First-principles data

- Al2Nb3Ti3C4 (P-3m1), Sc substituting for Nb (3-fold site), 16.7% Sc: DFT (LDA) electronic density of states near the Fermi level (within about 0.4 eV) 0.328 states/eV per atom
- MoSe2, ultrathin sheet: WC IP 5.3 eV
- Sn2TeS2Se (Cm), sheet, 2 layers: r²SCAN+rVV10 (remark: doubtful) EA 5.6 eV
- Co2Cu (P-3m1), (10-10) surface, 10.7 Å film: DFT (PBEsol) average nearest-neighbor distance ⟨d_NN⟩ 2.392 Å, geometric slab thickness excluding atomic radii 9.652 Å, minimum interatomic distance 2.329 Å
- Heusler Co2MnGa (Fm-3m), (110) surface, 6.1 Å film: DFT (PBE) surface energy σ 2.1 J/m²
- ordered Ga0.5Al0.5P (11-20) (P3m1), 11.7 Å film: DFT (LDA) EA 4.3 eV
- MoVGe4 (010) (P21/m), 6.9 Å film: DFT (PBEsol) electronic density of states near the Fermi level (within about 0.2 eV) 0.735 states/eV per atom
- SnO2 (0001) (P3121), 10.4 Å film: DFT (PBEsol) EA 5.6 eV; vs experiment: SnO2 (P42/mnm): electron affinity = 4.8 eV
- CuHFCl (R3m): PBE+D3(BJ) lattice parameter a 3.853 Å, c-axis length 16.27 Å, ρ_calc 2.834 g cm⁻³, average nearest-neighbor distance ⟨d_NN⟩ 1.550 Å, mean spacing of neighbouring layers 5.422 Å
- Al3AsSb2 (010) (Imm2), 12.7 Å film: PBE0@PBE IP 5.6 eV
- PbSi5C6 (P3m1), neutral missing C atom (site 3 of 6), 36-atom cell: HSEsol (remark: doubtful: the step to a band edge, which was taken from another method's bands, may not hold here) calculated HOMO-LUMO gap 0.000 eV
- ordered WGe0.75Si1.25 (Amm2): BLYP electronic density of states near the Fermi level (within about 0.4 eV) 0.181 states/eV per atom
- orthorhombic SiSe2 (Ibam), neutral Si vacancy, under +1.5% of biaxial strain in the (100) plane, 36-atom cell: rev-vdW-DF2 mean outward NN displacement Δr around the defect -0.400 Å, max. displacement of host atoms 0.516 Å
- SnHgPt (F-43m): DFT (PBEsol) cell volume per atom 22 Å³ per atom
- CaH2O2 (P-3m1), sheet, 2 layers: r²SCAN+D3(BJ) EA 0.7 eV
- ScInN2 (P2/m): DFT (PBEsol) lattice parameter a 5.576 Å, length of lattice vector b 3.232 Å, c-axis length 10.66 Å, cell angle beta (conventional cell) 99.76 °
- rock-salt MgO (001), 8.5 Å film: HSE06@PBE calculated minimum direct band gap 5.047 eV; vs experiment: bulk MgO (rock-salt, Fm-3m): band gap = 7.8 eV (approximate)
- In9Co2K (P6/mmm): DFT (PBEsol) cell volume per atom 23 Å³ per atom; vs experiment: volume = 23.63 Å³/atom (293 K, diffraction)
- InSb-I (110), 4.7 Å film: HSE06+D3(BJ) EA 3.5 eV; vs experiment: electron affinity = 4.59 eV (single crystal, (110) face, photoelectric threshold minus gap)
- CaSeO3 (110) (Pnma), 10.3 Å film: PET-MAD-S 1.6+D3(BJ) (machine-learned potential) surface energy σ 0.7 J/m²
- AlGaO3 (R3c): GW (G0W0@PBE) calculated E_gap 6.2 eV; vs experiment: AlGaO3 (alloy, R-3c): band gap = 6.45 eV (film, XPS energy-loss onset)
- YCl (R-3m): DFT (LDA) electronic density of states near the Fermi level (within about 0.2 eV) 1.504 states/eV per atom, Fermi velocity averaged over the Fermi surface 0.895 10⁵ m/s
- NiMg2 (101) (I4/mcm), 4.0 Å film: MACE-MPA-0 (machine-learned potential) surface energy σ 1.0 J/m²
- Na2Sb4O11 (R-3c), neutral missing Na atom, 34-atom cell: r²SCAN0 calculated largest E_g near the Fermi energy 2.381 eV, total spin moment per cell 0.995 μ_B, largest atomic spin magnetic moment 0.173 μ_B